Crystal; Space group; System; Method; Result; experiment
zinc-blende HgSe; F-43m; compare: structure; DFT-LDA; "V_0 (LDA) 27.86 Å³ per atom; E_form calculated within the LDA -0.184 eV per atom"; volume = 27.98 Å³/atom (diffraction), formation enthalpy = -43.3 kJ/mol
tetragonal LuOsGe; I4/mmm, no. 139; -; r2SCAN meta-GGA; atomic volume 18.9 Å³ per atom; -